Simulation summary

Hf3S3Se2Te, neutral Hf vacancy (next to 5 S and 1 Se) in a sheet, 27-atom cell, from the pure elements by DFT-PBEsol → formation energy 6.1 eV
Fe3Ga2 in R-3m, (10-11) surface, 8.3 Å film by DFT-PBEsol → work function 4.4 eV
ordered Rb₁.₅Na₀.₅WO₄ in No. 164, vanadium at the tungsten position, 1 in 6 by vdW-DF-cx (remark: doubtful: it includes the strain energy of another functional's geometry) → substitution energy 1.3 eV
ordered Ta₀.₅Nb₁.₅MnRu₃ in No. 107 by AM05 → net magnetic moment 0.7 μB per atom
(110)-oriented Cd₂OS surface in No. 36, 7.0 Å film by hybrid DFT (HSE06) (remark: doubtful: the cells may differ in a second way, such as a distortion that only some of them made, so their differences needn't come from the stated change) → ionization potential 6.6 eV
(010)-oriented SrSbS₂I surface in No. 11, 15.7 Å film by DFT (LDA) → electron affinity 3.7 eV
Mg₂Si in No. 225, selenium at the silicon position (Se_Si), 1 in 16 by hybrid DFT (HSE06) → theoretical widest gap near the Fermi level 0.328 eV, theoretical gap between filled and empty levels 0.000 eV [measured: undoped Mg2Si (antifluorite, Fm-3m): band gap 0.77 eV (0 K, indirect)]
(110)-oriented La₅As₄Bi surface in No. 139, 9.3 Å film by DFT (r2SCAN) → mean distance to the nearest neighbour 3.058 Å, distance between the film's outermost nuclei 6.851 Å, shortest distance between two atoms 3.006 Å
Al4Nb3C6 in R-3m, neutral Al-on-Nb antisite (site 1 of 2), 52-atom cell, from the pure elements by PET-OMat-S (machine-learned potential) → formation energy 2.3 eV
fcc Co by DFT (LDA) → density of states within about 0.4 eV of the Fermi level 1.294 states/eV per atom, spin polarisation near the Fermi level -43.22 %, largest spin moment on one atom 1.626 μB [measured: Co (cubic close-packed (fcc), nanocrystalline, Fm-3m): ordered moment 1.8 μB (film, 21.6 nm, for Co, 300 K, SQUID magnetometry)]
CsAgS3 in C2/c, (010) surface, 12.9 Å film by hybrid DFT (HSE06) → theoretical band gap 2.4 eV
ordered MoS₁.₅Te₀.₅, 2D sheet by r2SCAN+rVV10 (remark: doubtful) → ionization potential 6.2 eV
La₂VIr₄Si₃ in No. 115, neutral iridium vacancy (Vac_Ir) (site 2 of 3), 30-atom cell, from the pure elements by DFT-PBEsol → formation energy 2.7 eV
SrTe2 in I4/mcm, (100) surface, 3.5 Å film by r2SCAN+SOC → ionization potential 4.6 eV
(112̄0)-oriented TiNbMo surface in No. 156, 11.2 Å film by rVV10 → density of states within about 0.2 eV of the Fermi level 1.221 states/eV per atom
(010)-oriented MoBiO₄ surface in No. 30, 8.1 Å film by optB86b-vdW → ionization potential 4.5 eV
(110)-oriented Ti₅Co₄Cu surface in No. 123, 6.2 Å film by DFT-PBEsol → net magnetic moment 0.0 μB per atom
Co₂Ni, (001)-oriented film, about 10 Å thick ({100} on the underlying cubic axes), with Fe for the outermost Co by DFT (r2SCAN) (remark: doubtful) → spin polarisation near the Fermi level -70.82 %
CdCN2 in I-42d, (110) surface, 10.3 Å film by DFT (LDA) → electron affinity 4.1 eV
SnGe5Se3Te3 in Cm, neutral Sn interstitial, 36-atom cell, from the pure elements by MS-PBEl (remark: doubtful: it includes the strain energy of another functional's geometry) → formation energy 1.6 eV
(0001)-oriented Mg₂RuIn surface in No. 194, 8.3 Å film by hybrid DFT (HSE06) → density of states within about 0.2 eV of the Fermi level 0.467 states/eV per atom
L12 FePd3 in Pm-3m, Mn substituting for Pd, 1 in 24 by DFT (r2SCAN) → lattice constant a 3.862 Å, mean distance from the doped site to its 12 nearest neighbours 2.730 Å, change in volume per atom 0.121 %
Co₈Au in No. 139 by DFT (r2SCAN) → net magnetic moment 1.6 μB per atom
(112̄0)-oriented Zr₄AlC₂Sb surface in No. 187, 5.0 Å film by DFT (r2SCAN) → theoretical band gap 0.0 eV
(010)-oriented ScNb₂B₄ surface in No. 71, 5.0 Å film by DFT (r2SCAN) → density of states within about 0.2 eV of the Fermi level 0.736 states/eV per atom
ordered Si₀.₅Ge₀.₃₇₅Sn₀.₁₂₅ in No. 25, neutral germanium antisite on the tin site (Ge_Sn), 32-atom cell, from the pure elements by DFT (r2SCAN) → formation energy -0.4 eV
LaZnC in No. 12 by DFT (r2SCAN) → density of states within about 0.4 eV of the Fermi level 0.663 states/eV per atom
Ti₆CuGa₂ in No. 189 by DFT (r2SCAN) → density of states within about 0.4 eV of the Fermi level 1.048 states/eV per atom
D022 TaAl₃ in No. 139, sodium at the tantalum position (Na_Ta), 1 in 9 by DFT (r2SCAN) → density of states within about 0.4 eV of the Fermi level 0.194 states/eV per atom
Pd₆Au₅Zn in No. 71, platinum at the gold position (Pt_Au) (site 2 of 3), 10% Pt by HSEsol → density of states within about 0.4 eV of the Fermi level 0.417 states/eV per atom
Hf₁₀PtSb₅ in No. 5, neutral antimony antisite on the hafnium site (Sb_Hf) (15-fold site), 32-atom cell, from the pure elements by PET-OMat-S (machine-learned potential) → formation energy 1.3 eV
ZrNiSi in No. 139 by vdW-DF-C09 → density of states within about 0.2 eV of the Fermi level 0.684 states/eV per atom